Calculated properties

[optB86b-vdW] monoclinic GaSb (gallium antimonide) (No. 12): D(E) averaged from about 0.4 eV below to about 0.4 eV above E_F = 0.068 states/eV per atom
[PET-OMat-S (machine-learned potential)] tetragonal Pd2Ag2Zn (No. 139): lowest optical-branch frequency at the BZ center (negative for an imaginary mode) = 83.77 cm⁻¹
[r²SCAN] monoclinic CdHg2MgS4 (No. 8): directionally averaged hole effective mass (harmonic mean) = 0.321 m_e
[GGA-PBEsol] rhombohedral Mg2CdZnSe4 (No. 160) (remark: without LO-TO splitting): highest optical phonon frequency at Γ = 319 cm⁻¹
[MACE-MPA-0 (machine-learned potential)] CdHgTe2 (R3m) (remark: without LO-TO splitting): highest optical phonon frequency at Γ = 145 cm⁻¹
[r²SCAN] rhombohedral Al4P3Sb (No. 160): lattice parameter along the a axis = 3.987 Å, unit-cell edge length c = 39.27 Å, D_calc = 2.973 g/cm3, average nearest-neighbor distance = 2.400 Å, shortest Sb–neighbor distance in the first coordination shell = 2.558 Å, largest Sb–ligand distance in the first coordination shell = 2.652 Å
[HISS] SmCu2Ge2 (I4/mmm) (remark: not the ground state): D(E) averaged from about 0.2 eV below to about 0.2 eV above E_F = 0.306 states/eV per atom, spin polarization near the Fermi level = 13.21 %, largest local spin magnetic moment μ_spin = 5.841 μ_B
[GGA-PBEsol] triclinic Cu2TlAlSe3S (No. 1): cell volume per atom = 22 Å^3/atom
[rSCAN] cubic CaF2 (calcium fluoride) (No. 225): cell volume per atom = 13 Å^3/atom [experiment: volume 13.58 Å³/atom (diffraction)]
[r²SCAN] MoRh (P-6m2): D(E) averaged from about 0.2 eV below to about 0.2 eV above E_F = 0.910 states/eV per atom, average v_F = 4.986 10⁵ m/s, modulus of rigidity (Hill average) = 111.0 GPa, modulus of elasticity (Hill average) = 294.5 GPa, elastic tensor component C11 = 403.7 GPa, elastic tensor component C12 = 248.2 GPa
[HSE06] monoclinic La2Ag2O5 (No. 12), biaxial ε_∥ = -1.5%, (100) plane: D(E) averaged from about 0.2 eV below to about 0.2 eV above E_F = 0.195 states/eV per atom, mean in-plane stress (negative in compression) = -3.307 GPa
[LDA] rhombohedral Mg3AlGaO6 (No. 160) (remark: doubtful: it includes the strain energy of another functional's geometry): enthalpy of formation = -2.8 eV/atom
[LDA] Rb2AsOF5 (I4mm): calculated energy gap = 3.4 eV
[MEAM (force field)] AuCd-type MoPt, sheared by +1.2% between the [010] and [001] axes: E_strain = 0.343 meV per atom, τ = 0.634 GPa
[HSE06] orthorhombic Ga4InN5 (No. 71): maximum zone-centre phonon frequency ω_max of the modelled cell = 670.1 cm⁻¹
[r²SCAN] rhombohedral In4NP2As (No. 160), at a pressure of 4 GPa: D(E) averaged from about 0.2 eV below to about 0.2 eV above E_F = 0.063 states/eV per atom